emplectite (CuBiS₂), +3.6% biaxial strain in the (001) plane; PBE; lattice constant a: 6.510 Å; lattice constant b: 4.090 Å; lattice constant c: 13.87 Å; density: 6.054 g/cm³; mean distance to the nearest neighbour: 2.411 Å; shortest distance from S to its first shell of neighbours: 2.316 Å [expt.: CuBiS2 (Pnma): a = 6.141, b = 3.919, c = 14.524 Å (powder X-ray diffraction with Si standard, on the paper's own axes); unstrained CuBiS2 (emplectite, Pnma): density 6.38 g/cm³ (298 K)]
TiOs2 (P63/mmc); PET-MAD-S 1.6 (machine-learned potential); volume: 15.6 Å³ per atom
Mg₂Zn₂S₃Se (P3m1, #156), +1.6% biaxial strain in the (0001) plane, other dimensions held; PBEsol; energy relative to the unstrained cell: 4.693 meV/atom; mean in-plane stress, positive in tension: 2.235 GPa
CdHg₃Te₄ (P4̄m2, #115), +4.5% shear strain between [100] and [001]; PBEsol; energy relative to the unstrained cell: 4.000 meV/atom; shear stress: 0.879 GPa
Ru4RhCoAl6 (P4mm), +0.75% biaxial strain in the (001) plane; WC; density of states within about 0.4 eV of the Fermi level: 0.551 states/eV per atom
SnGeSi2O8 (Pmmm), +1% biaxial strain in the (001) plane; rigid-ion Morse (force field); volume: 9.6 Å³ per atom
corundum-type chromic oxide, +2.4% shear strain between [11-20] and [1-100]; LDA; mean distance to the nearest neighbour: 1.903 Å; shortest distance from Cr to its first shell of neighbours: 1.900 Å; longest distance from Cr to its first shell of neighbours: 1.979 Å
PdSn (Pnma), -2% biaxial strain in the (100) plane; PBEsol; density of states within about 0.2 eV of the Fermi level: 0.243 states/eV per atom; mean in-plane stress, positive in tension: -2.533 GPa
LiBiNF (R3m, #160); r2SCAN+D3(BJ); computed smallest direct gap: 2.040 eV
Sc₅AlN₆ (R32, #155); PBEsol; bulk modulus: 174 GPa
rock salt calcia (Fm3̄m, #225); PBEsol+D4 (remark: without LO-TO splitting); highest zone-center phonon frequency: 280 cm⁻¹ [expt.: highest zone-centre phonon 311 cm⁻¹]
vanadium diselenide, atomically thin sheet, +1% uniaxial strain along a shortest lattice vector, other dimensions held; optB88-vdW (remark: not the ground state; doubtful); net magnetic moment: 0.14 μB per atom
zinc blende ZnSe; PBE (remark: doubtful); static dielectric constant: 10.9 [expt.: static permittivity 9.12 (cubic, single crystal, 298 K, constant stress)]
TiMoCo4 (F-43m); LDA (VWN); density of states within about 0.2 eV of the Fermi level: 1.736 states/eV per atom; largest spin moment on one atom: 0.000 μB
Cd2MnOF4 (Cmcm); PBE+U; net magnetic moment: 0.62 μB per atom
InGaP2 (P3m1); WC; volume: 22.7 Å³ per atom
MnPO3 (C2/m); PBE; largest spin moment on one atom: 4.852 μB
MgRuSn₄ (I4/mcm, #140), +1.2% biaxial strain in the (001) plane; r²SCAN; computed band gap: 0.00 eV
WMoSe₂Te₂, atomically thin sheet; PBE; formation energy: -0.38 eV per atom
TiW (Cmmm, #65); revTPSS; density of states within about 0.2 eV of the Fermi level: 1.285 states/eV per atom; mean Fermi velocity: 4.324 10⁵ m/s
Ga2Al5As7 (C2), C2 order with 48% unlike pairs; PBEsol (remark: doubtful); mean electron effective mass: 0.32 electron masses
BiNbSe₄, atomically thin sheet, -1.5% uniaxial strain in its plane, at right angles to a shortest lattice vector; PBEsol; work function: 5.54 eV
LaSc2FeO6 (R3); PBE; net magnetic moment: 0.50 μB per atom
WAl (P4/mmm), on the lattice of TiAl; r²SCAN; elastic constant C44: 91.45 GPa
RbKCd₂F₆ (Fm3̄m, #225); SevenNet-l3i5 (machine-learned potential); volume: 18.1 Å³ per atom
MnP₂O₇ (P6₃/m, #176), no spin; PBEsol; computed band gap: 0.00 eV
YGa₃N₄ (Pm, #6); PBE; volume: 13.3 Å³ per atom
HgTaO₃ (Pm3̄m, #221); SCAN; formation energy: -2.02 eV per atom
Y₆ScGaN₈ (P2/m, #10), -2.4% biaxial strain in the (001) plane; PBEsol; energy relative to the unstrained cell: 19.56 meV/atom; mean in-plane stress, positive in tension: -10.06 GPa
ZrSSe, atomically thin sheet; LDA; ionization potential: 5.97 eV
Mn6AlSnC2 (P4/mmm); LDA; formation energy: -0.15 eV per atom
nickel (I4/mmm, #139), at 4 GPa; MACE-MPA-0 (machine-learned potential); volume: 10.7 Å³ per atom [expt.: Ni (Fm-3m) at ambient pressure: volume 10.94 Å³/atom (diffraction)]